Simulation summary

According to PBEsol, Sr2RuSnO6 in C2/m (+1% uniaxial strain along [100]) has a volume of 12.7 Å3/atom.
According to PBEsol, orthorhombic Mn<sub>3</sub>AgZn<sub>4</sub> in Cmmm, orthorhombic (at the lattice parameters of Mn<sub>3</sub>CuZn<sub>4</sub>) has a magnetization M of 1.03 Bohr magnetons per atom.
At the r2SCAN level, CsHgBr3 in Pm-3m (-1% uniaxial strain along [111]) shows a lattice parameter a of 5.604 Å, a D<sub>calc</sub> of 5.408 g/cm^3, a mean nearest-neighbour (NN) spacing of 3.031 Å, a shortest bond length from Hg to its first coordination sphere of 2.802 Å, a maximum distance from Hg to its first-shell neighbors of 2.802 Å and an average transverse strain of 0.358 %. When unstrained CsHgBr3 (perovskite, Pm-3m) is measured, a = 5.77 Å.
At the PBE+D3(BJ) level, tetragonal BiOCl (at 4 gigapascals) shows a volume of 17.6 Å3/atom. When BiOCl (P4/nmm) at ambient pressure is measured, the volume is 18.59 Å³/atom (diffraction).
At the MS2 level, orthorhombic ordered NiGe<sub>0.5</sub>Si<sub>0.5</sub> in Pmn2<sub>1</sub>, orthorhombic (remark: doubtful: it includes the strain energy of another functional's geometry) shows a heat of formation of -0.37 eV per atom.
At the PBEsol level, hexagonal Laves phase ScFe<sub>2</sub> (-1% equibiaxial strain in (10-10)) shows a lattice constant c of 7.842 Å, a D<sub>calc</sub> of 6.605 g/cm^3, a mean nearest-neighbour (NN) spacing of 2.522 Å, a shortest bond length from Fe to its first coordination sphere of 2.362 Å, a maximum distance from Fe to its first-shell neighbors of 2.443 Å and a (10-10) out-of-plane strain of 0.713 %. In the lab, ScFe2 (P63/mmc) shows a = 4.954, c = 8.104 Å (powder, energy-dispersive XRD at zero pressure).
According to LDA+SOC, gamma-GaSe has a computed energy band gap of 0.55 eV. In the lab, GaSe (R3m) shows a band gap of 2.0 eV.
According to PBEsol, orthorhombic CdZnSeO in I2<sub>1</sub>2<sub>1</sub>2<sub>1</sub>, orthorhombic has a G<sub>Hill</sub> of 18.29 GPa, an E<sub>Hill</sub> of 51.10 GPa, a ν (Hill average) of 0.397, a polycrystalline longitudinal sound velocity of 4.231 km s⁻¹, a v<sub>t</sub> (polycrystal) of 1.749 km s⁻¹ and an elastic-constant Debye temperature T<sub>D</sub> of 221.1 K.
At the TASK level, tetragonal ordered MgSn<sub>0.5</sub>Si<sub>0.5</sub>N<sub>2</sub> in I-4, tetragonal shows an electron effective mass of 0.32 m₀.
According to HSE06@PBE, cubic CsPbF3 in Pm-3m (+1% uniaxial strain along [111]) has a computed energy band gap of 3.30 eV.
According to LDA, rhombohedral SnGePb<sub>3</sub> in R3m, rhombohedral has a density of states N(E) averaged over approximately E<sub>F</sub> ± 0.2 eV of 0.166 states/eV per atom.
At the AM05 level, trigonal HfSiC<sub>2</sub> in P3m1, trigonal (+1% uniaxial strain parallel to [0001]) shows a hole effective mass m<sub>h</sub>* harmonically averaged over directions of 0.748 m₀, an energy relative to the unstrained structure of 0.582 meV per atom and an applied uniaxial stress (σ > 0 for tension) of 1.502 GPa.
According to PBEsol+D3(BJ), tetragonal ordered In<sub>0.5</sub>Ga<sub>0.5</sub>N in P4/mmm, tetragonal (at 5 gigapascals) has a volume of 10.7 Å3/atom.
According to SevenNet-l3i5 (machine-learned potential), R-Nb<sub>2</sub>O<sub>5</sub> (+1% uniaxial strain parallel to [010]) has a volume of 14.8 Å3/atom. Measurements on unstrained Nb2O5 (C2/m) find a volume of 14.64 Å³/atom (diffraction).
At the GW (G₀W₀@PBE) level, rhombohedral MoS<sub>2</sub> (+0.75% equibiaxial strain in (0001)) shows a computed energy band gap of 1.11 eV.
At the PBEsol level, orthorhombic ordered Ca<sub>0.5</sub>Sr<sub>0.5</sub>TiO<sub>3</sub> in Amm2, orthorhombic (-3% equibiaxial strain in (001)) shows a volume of 11.2 Å3/atom.
According to PET-OMAD-S (machine-learned potential), a nanosheet of GeSe (remark: without LO-TO splitting) has a highest optical phonon frequency at Γ of 246 cm⁻¹.
At the PET-OMat-S (machine-learned potential) level, Mn2PtPd5 in P4/mmm (-1.6% biaxial strain in the (110) plane) shows a volume of 14.8 Å3/atom.
At the PBEsol level, rhombohedral Hf<sub>2</sub>CN in R-3m, rhombohedral (under biaxial strain of +1% in the (0001) plane, other dimensions fixed) shows a mean nearest-neighbour (NN) spacing of 2.268 Å, a shortest bond length from C to its first coordination sphere of 2.260 Å and a maximum distance from C to its first-shell neighbors of 2.317 Å.
According to PET-OMAD-S (machine-learned potential), orthorhombic WVSi<sub>2</sub> in Pmm2, orthorhombic has a volume of 13.7 Å3/atom.
According to PET-OMat-S (machine-learned potential), a nanosheet of TaWTe<sub>4</sub> (under an in-plane biaxial strain of +3%) has an energy relative to the unstrained structure of 14.84 meV per atom and a mean in-plane 2D stress (positive = tensile) of 2.048 N/m.
According to GFN1-xTB (tight binding), Pb3GeTe4 in P4/mmm has a volume of 28.2 Å3/atom.
At the PET-OMat-S (machine-learned potential) level, monoclinic GeSi<sub>2</sub> in Cm, monoclinic (+0.75% uniaxial strain parallel to [001]) shows an energy relative to the unstrained structure of 0.449 meV per atom and an applied uniaxial stress (σ > 0 for tension) of 0.902 GPa.
According to PBE+D3(BJ), tetragonal ZnSnO<sub>2</sub> in P4/nmm, tetragonal has a hole effective mass m<sub>h</sub>* harmonically averaged over directions of 0.655 m₀.